crystal; symmetry; case; measured; theory; result
distorted infinite-layer CaFeO2; -; B_i defect; -; r²SCAN+U; "binding energy of one added B atom -3.23 eV; volume that one added B atom takes up 20.4 Å³; change of the cell's net moment with one B atom added 1 μB"
DyIrSi; Pnma; -; volume = 17.72 Å³/atom (diffraction); DFT (r2SCAN); volume 17.8 Å³ per atom
BiNi4O8 (bismuth nickel oxide); R-3m; (01-12) surface; -; DFT (r2SCAN); surface energy 0.64 J/m²
zircon-type HoCrO4; -; -; volume = 13.21 Å³/atom (diffraction); r²SCAN+rVV10; volume 12.9 Å³ per atom
Ag2ZnSnS4 (silver zinc tin sulfide); I-42m; (001) surface; -; r²SCAN+rVV10; surface energy 0.51 J/m²
Bi2ZrO5 (bismuth zirconium oxide); Pnma; -; -; evGW0 from r²SCAN; least direct gap by evGW0 2.68 eV
KNb4Sb5O18; Cm; -; -; r²SCAN+rVV10; formation energy -2.24 eV per atom
rutile OsO2; -; -; volume = 10.75 Å³/atom (diffraction); DFT (r2SCAN); volume 10.6 Å³ per atom
Co21Al2B6 (cobalt aluminum boride); Fm-3m; -; -; DFT (r2SCAN); magnetic moment 0.90 μB per atom
Tc-Cu-Al compound TcCuAl2; P4/mmm; (101) surface; -; DFT (r2SCAN); work function 4.44 eV
NiGa7Si8O28; P1; -; -; PBE0; volume 11.0 Å³ per atom
cuprite (Cu2O); -; P_O defect; -; r²SCAN, against HSE06's band edges; "defect's acceptor level, above the valence-band top 1.18 eV; defect's deepest level, from the nearer band edge 0.85 eV"
La-Pd-Cu compound La2PdCu5; Cmcm; (010) surface; -; DFT (r2SCAN); surface energy 1.02 J/m²
Rh10GeAs4; R-3m; (01-15) surface; -; DFT (r2SCAN); work function 4.63 eV
CaAg2; P63/mmc; neutral Ca vacancy; -; DFT (r2SCAN); change of the net moment by a vacancy 0.00 μB
La5Te7 (lanthanum telluride); P-1; (12-1) surface; -; r²SCAN+rVV10; work function 3.53 eV